Calculated properties

Calculations on β-In2Se3 [R-3m] with r2SCAN+rVV10 yield a theoretical band gap of 0.27 eV. In the lab, it shows a band gap of 1.42 eV (β, single crystal, extrapolated to 0 K, assuming intrinsic conduction, electrical conductivity). With r2SCAN, we obtain for Cs2PbF4 [Pbcn] a theoretical smallest direct gap of 4.36 eV. With r2SCAN, of the electrons alone, at long wavelengths, we obtain for rhombohedral cesium lead fluoride a refraction index of 1.670 and a birefringence δ of 0.003. Measurements on CsPbF3 (Pm-3m) find a refractive index of 1.599 (powder, at 589 nm, grain immersion). With HSE06, we obtain for As4 Ge2 Mg1 Zn1 [I-4, no. 82] a theoretical smallest direct gap of 1.22 eV. Calculations on potassium sodium thallium chloride (KNaTl2Cl6) [R3, no. 146] with r2SCAN+rVV10 yield a volume of 27.6 Å³/atom. Calculations on Cs2TlBiBr6 [P21/c] (temperature: 300, bands: hse06, carriers: holes, doping: 19) with perturbation theory (r2SCAN) yield a clamped-ion permittivity ε_∞ used for AMSET transport calculations of 4.0. Calculations on magnesium tantalum cadmium carbide (Mg6Ta2CdC) [P-3m1, no. 164] with PBEsol yield a ΔH_f of -0.14 eV atom⁻¹. Calculations on Ag2 Hg1 Se4 Si1 [Pc, no. 7] with r2SCAN+rVV10 yield a magnetization M of 0.00 μB/atom. Calculations on lithium mercury tin telluride (Li2HgSnTe4) [I-4, no. 82] (temperature: 300, carriers: electrons, doping: 19) with derived from HSE06 and from r2SCAN's bands with HSE06's correction to the gap (with spin-orbit coupling) yield a theoretical electronic band gap E_g with SOC included of 1.49 eV. With the learned potential PET-MAD, at its own relaxed structure and not DFT's, we obtain for ZrHSe [P-6m2] a MLIP-relaxed volume of 14.14 Å³/atom, a MLIP formation energy (MLIP-relaxed structures) of -1.140 eV atom⁻¹ and a ΔE_MLIP vs. competing phases (all phases MLIP-relaxed) of 16 meV atom⁻¹. With r2SCAN+rVV10, we obtain for As1 H1 Hg1 O5 Zn1 [Pnma, no. 62] a Brillouin figure (n⁷p²/ρv)_max of 161.5 10⁻⁹ m² s/kg, a pressure coefficient of the mean refractive index of 5.43 10⁻³ per GPa, a maximum stress-optic coefficient of 6.53 per TPa and a highest AO figure of merit for longitudinal acoustic waves of 4.90 10⁻¹⁵ s³/kg. Calculations on CaAgSb [P63mc] with r2SCAN+rVV10 yield a magnetization M of 0.00 μB/atom. With PBEsol+DMFT at 600 K with a fixed double counting, paramagnetic, we obtain for iron platinum nitride (Fe3PtN) [Pm-3m, no. 221] (double counting: fixed, kelvin: 600) a paramagnetic DMFT band gap of 0.0 eV, a DMFT mass enhancement of 4.4, a Sommerfeld constant per formula unit calculated within DMFT of 93.4 mJ/(mol K²), a largest screened local moment along one axis from paramagnetic DMFT of 2.0 Bohr magnetons and a max. local √⟨m_z²⟩ (DMFT) of 2.51 Bohr magnetons. Calculations on V2PN [P63/mmc] with r2SCAN yield a volume of 11.0 Å³/atom. Calculations on antifluorite rubidium telluride with DD-r2SCANH with spin-orbit coupling yield a theoretical band gap of 3.62 eV. In the lab, Rb2Te (phase not stated) shows a band gap of 3.3 eV. Calculations on the Y-Pd-Ga compound YPdGa2 [Cmcm, no. 63] with PBEsol yield a ρ_max/ρ_min over crystal directions of 1.10, a phonon-limited resistivity along the most conductive direction at room temperature of 22.93 μΩ-cm, a resistivity of a square wire of width 8 nm at room temperature of 38.7 μΩ-cm, a Drude scattering time τ at room temperature of 11.1 fs, a PBEsol plasma energy of 4.26 eV and a phonon contribution to the electrical resistivity at 77 K (Ziman formula) of 4.31 μΩ-cm. With a calculation of effective masses (r2SCAN on HSE06's structure, without spin-orbit coupling), we obtain for dolomite-type SrSn(BO3)2 [R-3, no. 148] a direction-averaged hole mass of 3.75 m₀, an electron DOS mass of 0.66 m₀, an electron effective mass in the lightest direction of 0.55 m₀, a largest principal value of the conduction-band effective mass tensor of 1.07 m₀, an interband spacing to the next-higher band at the electron band edge of 2.79 eV and a valence-band DOS effective mass of 8.99 m₀. Calculations on Cu3 Ga1 I2 Te2 [P-4m2, no. 115] with r2SCAN with spin-orbit coupling yield a linear spin-splitting coefficient at the valence band maximum (r2SCAN) of 0.18 eV Å and a r2SCAN VBM valley splitting of 0.000 meV. Calculations on Tl2SBr6 [Fm-3m] with r2SCAN+rVV10 yield a volume of 29.1 Å³/atom. With HSE06, we obtain for Al1 As1 In2 Te3 [Pm, no. 6] a theoretical band gap of 0.84 eV. With r2SCAN+rVV10, from the optical spectrum, we obtain for ordered Na1.5Li0.5F [R-3m, no. 166] a plasma frequency of the Drude term of 4.08 eV. Calculations on lithium niobium telluride (LiNbTe2) [P63/mmc, no. 194] with PET-MAD, Reuss's bound at 300 K (on a structure that the potential relaxed and DFT didn't) yield a Reuss-averaged bulk modulus B_R at room temperature (ML potential) of 47 GPa. With r2SCAN+rVV10, we obtain for As2 Ba1 Mg1 O7 [P-1, no. 2] a theoretical density of 4.52 g/cm^3, an E_hull (compound itself excluded from the hull) of 72 meV atom⁻¹ and a cohesive energy (E_coh) of 4.89 eV atom⁻¹. Calculations on Hg1 P1 S1 Se2 [P-1, no. 2] with r2SCAN yield a highest hole effective mass in any crystal direction of 5.80 m₀, an energy separation between the highest and second-highest valence bands at the VBM k-point of 0.45 eV, a minimum energy separation to the next conduction band for states near the CBM of 0.40 eV, a minimum energy spacing between the highest and second-highest valence bands near the band edge of 0.37 eV, an effective mass of holes in the lightest intralayer direction at the r2SCAN level of 0.27 m₀ and an in-plane m*_h,max/m*_h,min (r2SCAN) of 16.7. Calculations on scandium ruthenium arsenide (ScRuAs) [Pnma, no. 62] with PBE yield a magnetization M of 0.00 μB/atom. Calculations on ordered ZnSe0.5S0.5 [P-4m2, no. 115] with r2SCAN yield a volume of 21.1 Å³/atom. Calculations on yttrium aluminum iodide (Y2Al2I) [P63/mmc, no. 194] with PBEsol yield a phonon-limited resistivity along the most conductive direction at room temperature of 20.67 μΩ-cm, a ρ_max/ρ_min over crystal directions of 5.76, a phonon contribution to the electrical resistivity at 77 K (Ziman formula) of 4.89 μΩ-cm, a temperature coefficient of the phonon-limited resistivity at room temperature of 0.359 % per K, a Drude scattering time τ at room temperature of 16.9 fs and a PBEsol plasma energy of 3.19 eV. With r2SCAN+rVV10, we obtain for niobium dioxide [P21/c, no. 14] a ΔH_f of -2.84 eV atom⁻¹. Measurements on NbO2 (I41/a) find a formation enthalpy of -794 kJ/mol. Calculations on calcium magnesium cadmium nitride (CaMgCdN2) [P3m1, no. 156] with r2SCAN yield a magnetization M of 0.00 μB/atom. Calculations on I2 Nb2 P1 [P-3m1, no. 164] with r2SCAN+rVV10 yield a magnetization M of 0.00 μB/atom. Calculations on TlCaI3 [Cmcm] with optB86b-vdW yield a theoretical density of 5.34 g/cm^3 and an E_hull (compound itself excluded from the hull) of -1 meV atom⁻¹. With r2SCAN, we obtain for As1 La1 O1 Zn1 [R-3m, no. 166] a shear modulus of 48 GPa and a Young's modulus of 122 GPa.